| compound | space group | case | functional | remark | result | observed |
|---|---|---|---|---|---|---|
| WMoS2Se2 | P3m1 | +1.5% biaxial strain in the (0001) plane | PBE0 | doubtful: it includes the strain energy of another functional's geometry | strain energy 7.204 meV/atom | - |
| cubic HfS2 | Fm-3m | - | DFT (PBE) | - | theoretical density 6.656 g/cm³; nearest-neighbor distance averaged over all atoms 2.699 angstrom; cell length a 6.233 angstrom; mean distance between the sulfur site and the 4 closest atoms 2.699 angstrom | HfS2 (hexagonal, P-3m1): density = 6 g/cm³ |
| tetragonal YLuAl2O6 | I-42m | on the lattice of LaLuAl2O6 | DFT (r2SCAN) | - | nearest-neighbor distance averaged over all atoms 1.987 angstrom; mean distance between the yttrium site and the 12 closest atoms 2.654 angstrom | - |
| rhombohedral B2NP | R3m | - | PET-OMAD-S (machine-learned potential) | - | elastic constant C44 177.7 GPa | - |
| cuprite Cu2O | - | -3% uniaxial strain along [111] | DFT (PBE) | - | atomic volume 13.3 Å^3/atom | unstrained Cu2O (Pn-3m): volume = 12.97 Å³/atom (diffraction) |
| trigonal AuNiPdSn | P3m1 | - | DFT (PBEsol) | - | theoretical density 11.29 g/cm³; nearest-neighbor distance averaged over all atoms 2.507 angstrom; cell length a 3.989 angstrom; lattice parameter c 5.133 angstrom; mean distance between the nickel site and the 8 closest atoms 2.519 angstrom | - |
| Sr2Cu3O4Br2 | I4/mmm | -1% uniaxial strain along [001] | SevenNet-l3i5 (machine-learned potential) | - | strain energy 0.197 meV/atom; uniaxial normal stress (compression negative) -0.333 GPa | - |
| tetragonal HfVS4 | P-4m2 | - | vdW-DF | - | atomic volume 19.9 Å^3/atom | - |
| zinc-blende ZnS | - | +1% uniaxial strain along [111] | Stillinger-Weber (force field) | - | strain energy 0.391 meV/atom; uniaxial normal stress (compression negative) 0.511 GPa | - |
| CuGe3Te4 | Cmmm | - | SCAN | - | density of states N(E) averaged over approximately E_F ± 0.2 eV 0.425 states/eV per atom | - |
| trigonal LaCuO2 | P3m1 | - | DFT (LDA) | - | calculated band gap 0.00 eV | - |
| BeO | P42/mnm | - | GLLB-SC | - | hole effective mass (harmonic mean over directions) 1.262 m0 | - |
| ZnIn2S4 | - | free-standing 2D crystal, -3% uniaxial strain along a shortest lattice vector | TPSS | doubtful | workfunction 6.40 eV | - |
| monoclinic Ga3AlP2As2 | Cm | - | DFT (PBE) | - | calculated E_g^dir 0.892 eV | - |
| B20 OsSi | - | - | PET-OMat-S (machine-learned potential) | without LO-TO splitting | highest optical phonon frequency at Γ 468 cm⁻¹ | - |
| tetragonal La2GaAlSe6 | P4/mmm | - | DFT (LDA) | - | density of states N(E) averaged over approximately E_F ± 0.2 eV 0.279 states/eV per atom | - |
| rhombohedral In3AlP4 | R3m | - | DFT (PBE) | - | atomic volume 24.9 Å^3/atom | - |
| tetragonal SrPd2Ga2 | I4/mmm | - | DFT (r2SCAN) | - | E_f -0.75 eV/atom | - |
| orthorhombic Sc3FeC4 | Immm | - | DFT (LDA) | - | calculated band gap 0.00 eV | band gap = 0 eV (a metal, no gap) |
| L12 Pd3Fe | - | - | DFT (PBE) | - | Θ_D (elastic) 344.0 K | - |
| monoclinic Ta3VO10 | Pm | - | DFT (LDA) | doubtful | electron effective mass 2.57 m0 | - |
| orthorhombic Sr3HfF10 | Pmmm | - | AM05 | - | E_f -4.02 eV/atom | - |
| monoclinic In3TeSeS | Cm | -1% biaxial strain in the (100) plane | PET-MAD-S 1.6+D3(BJ) (machine-learned potential) | - | strain energy 0.890 meV/atom; mean in-plane stress (negative in compression) -0.486 GPa | - |
| rhombohedral GaAlAsSb | R3m | - | MACE-MPA-0 (machine-learned potential) | - | Voigt–Reuss–Hill shear modulus 27.96 GPa; isotropic Young's modulus in the Voigt–Reuss–Hill (VRH) scheme 72.01 GPa; elastic constant C11 101.1 GPa; elastic constant C12 38.54 GPa; elastic constant C13 30.03 GPa; elastic constant C33 109.2 GPa | - |
| cubic RbNaTiF6 | F-43m | - | PET-MAD-S 1.6 (machine-learned potential) | - | wavenumber of the lowest-lying optical phonon at the Brillouin zone centre (negative if imaginary) 70.07 cm⁻¹ | - |
| GaAsP2 | - | free-standing 2D crystal | DFT (PBEsol) | doubtful | VBM depth below vacuum 5.43 eV | - |
| monoclinic WMoS3Se | Cm | +0.75% biaxial strain in the (100) plane | SevenNet-0+D3(BJ) (machine-learned potential) | - | atomic volume 18.0 Å^3/atom | - |
| rhombohedral CoNi4Si10 | R-3m | -0.75% uniaxial strain along [0001] | MACE-MPA-0 (machine-learned potential) | - | strain energy 0.428 meV/atom; uniaxial normal stress (compression negative) -1.410 GPa | - |
| rock-salt BaS | Fm-3m | - | DFT (PBEsol) | - | orientationally averaged electronic relative permittivity ε_r,∞ 5.064; orientationally averaged refractive index in the long-wavelength limit 2.250; double refraction (n_e − n_o) 0.000 | electronic permittivity = 4.5 (rock-salt), refractive index = 2.155 (B1, rock salt, at 589 nm) |
| cubic CuCd | Pm-3m | +1.5% biaxial strain in the (001) plane | PET-OMat-S (machine-learned potential) | - | wavenumber of the lowest-lying optical phonon at the Brillouin zone centre (negative if imaginary) 147.7 cm⁻¹ | - |
| ilmenite-type MnSnO3 | R-3 | - | TPSS | doubtful: it includes the strain energy of another functional's geometry | E_f -1.65 eV/atom | - |
| tetragonal SrAl2ZrO6 | P4/mmm | - | DFT (LDA) | - | atomic volume 9.7 Å^3/atom | - |